Within GGA-PBE, zircon-type ZrSiO4 is found to have a mean atomic volume of 11 Å³ per atom. Experiment gives ZrSiO4 (I41/amd) a volume of 10.86 Å³/atom (diffraction).
A slab cut parallel to the (001) plane of TaC (tantalum(IV) carbide) (with a thickness of about 11 Å) was studied in GGA-PBEsol, where its density of states N(E) averaged over approximately E_F ± 0.2 eV equals 0.360 states/eV per atom.
Within HSE06@PBE, selenium at a substitutional site (SeS) in S (elemental sulfur) [P3_221] (1 in every 27 substituted) is found to have a calculated width of the largest electronic gap close to E_F of 3.438 eV and a calculated gap between the highest occupied and lowest unoccupied levels of 3.438 eV. In experiments on undoped S (Fddd), the band gap is 2.65 eV (direct).
Within B3LYP, substitutional tin on the aluminum site (SnAl) (next to 3 As and 1 P) in Al3PAs2 [P3m1] (8.33% Sn doping) (remark: doubtful) is found to have a total magnetization of the cell of 0.500 Bohr magnetons and a largest local spin magnetic moment μ_spin of 0.017 Bohr magnetons.
Within HSE06@PBE, thallium indium sulfide-II is found to have a calculated minimum vertical band gap of 1.647 eV. When TlInS2 (monoclinic layered, C2/c) is measured, the smallest direct gap is 2.28 eV (300 K, optical measurements).
Within r²SCAN, HfSi2C3 [Cmc2_1] is found to have a mean atomic volume of 12 Å³ per atom.
Within r2SCAN+rVV10, YRe2SiC [Cmcm] (remark: doubtful: it includes the strain energy of another functional's geometry) is found to have a formation energy of -0.6 eV atom⁻¹.
Within LDA, a sheet of HfZrTiS6 [R3] (2 layers) is found to have an EA of 5.7 eV.
Within HSE06@PBE, a neutral sulfur monovacancy (VS) (site 1 of 4) in ordered Si0.25Ge0.75S2 [C2] (supercell of 24 atoms) is found to have a calculated width of the largest electronic gap close to E_F of 1.920 eV and a calculated gap between the highest occupied and lowest unoccupied levels of 1.920 eV.
The (100) surface plane of AgCu2Sn [Pmmn] (d_slab = 8.8 Å) was studied in GGA-PBEsol, where its work function Φ equals 4.6 eV.
YTlGe [Cmcm] was studied in GGA-PBE, where its cell parameter a equals 4.708 Å, its cell parameter along the b axis equals 10.30 Å, its c equals 6.085 Å, its density equals 8.236 g/cm^3, its mean distance to the closest neighbouring atom equals 3.020 Å and its closest atom–atom distance equals 3.009 Å.
Within revPBE, the (100) surface of WMoSi4 [C2/m] (15.6 Å film) is found to have a density of states N(E) averaged over approximately E_F ± 0.2 eV of 0.280 states/eV per atom.